silver copper sulfide (Pnma, no. 62) by DFT-HSE06 -> computed E_g 1.2 eV [measured: AgCuS (room-temperature orthorhombic (beta), Cmc21): band gap 1.25 eV (powder, 300 K, diffuse reflectance)]
Tl3YSb2Te6 (C2/m, no. 12) by r²SCAN+rVV10 -> computed E_g 0.8 eV
RbBeI3 (C2/m, no. 12) by r²SCAN+rVV10 -> computed E_g 4.5 eV
Na3Pm2BiTe6 (C2/m, no. 12) by r²SCAN+rVV10 (remark: 4f levels left out) -> computed E_g 2.0 eV
BaCuCoF6 (C2, no. 5) by DFT-HSE06 -> computed E_g 3.6 eV
K2PbUO6 (Fm-3m, no. 225) by DFT-HSE06 -> computed E_g 3.1 eV
YNb2Co2 (I4/mmm, no. 139) by DFT-r2SCAN -> computed E_g 0.0 eV
AcInBi2 (P4/mmm, no. 123) by DFT-HSE06 -> computed E_g 0.0 eV
CsCoHfS3 (P2_1/m, no. 11) by DFT-HSE06 -> computed E_g 1.2 eV
SrCrN3 (P21/m) by DFT-HSE06 -> computed E_g 0.0 eV
AcRhRuO6 (P312, no. 149) by DFT-HSE06 -> computed E_g 1.3 eV
SrCe3V4O16 (P-4m2, no. 115) by r²SCAN+U -> computed E_g 0.0 eV
Li2YbNb2O7 (Imm2) by DFT-HSE06 -> computed E_g 0.4 eV
KTlCr2O8 (P-3, no. 147) by DFT-HSE06 -> computed E_g 3.5 eV
RbNa3Ca4Br12 (Im-3, no. 204) by DFT-HSE06 -> computed E_g 5.7 eV
Ba2CoF6 (I4/mmm) by DFT-HSE06 -> computed E_g 5.0 eV
KSmPdO3 (C2/m) by DFT-HSE06 (remark: 4f levels left out) -> computed E_g 2.4 eV
BaAsS3 (Pna2_1, no. 33) by r²SCAN+rVV10 -> computed E_g 0.0 eV
AuSiTe (Pnma, no. 62) by r²SCAN+rVV10 -> computed E_g 0.0 eV
Am6ReO12 (R-3) by DFT-HSE06 -> computed E_g 0.8 eV
K2BaIrO5 (Immm, no. 71) by DFT-HSE06 -> computed E_g 1.9 eV
In2SeS2 (I4_1md, no. 109) by DFT-HSE06 -> computed E_g 2.7 eV
Ba2GaBiP (P2_1/m, no. 11) by DFT-HSE06 -> computed E_g 0.0 eV
FrGdTe2 (R-3m, no. 166) by r²SCAN+rVV10 -> computed E_g 1.6 eV
CsRb2CdF6 (P-1) by DFT-HSE06 -> computed E_g 0.3 eV
Nb10Sn3Ge3 (Fmm2) by DFT-r2SCAN -> computed E_g 0.0 eV
GdTa6Cl18 (R-3, no. 148) by DFT-HSE06 -> computed E_g 0.6 eV
Bi2MgSnO6 (P2_1/c, no. 14) by DFT-HSE06 -> computed E_g 4.0 eV
C2H5O6P (P2_1/c, no. 14) by DFT-HSE06 -> computed E_g 7.1 eV
YZrGe (P4/nmm, no. 129) by DFT-r2SCAN -> computed E_g 0.0 eV
AgAl5Te8 (F-43m, no. 216) by DFT-HSE06 -> computed E_g 0.6 eV
Cu2In2O5 (P2/c, no. 13) by DFT-HSE06 -> computed E_g 2.5 eV